First-principles data

DFT-PBEsol gives LiPt2 in Fd-3m a crystal density of 13.32 g/cm^3, a nearest-neighbor distance averaged over all atoms of 2.746 Å, a length of lattice vector a of 7.344 Å and a ⟨d⟩ from the Li site to its 16 NNs of 3.078 Å. As measured, LiPt2 (Fd-3m) has a = 7.6 Å (diffraction).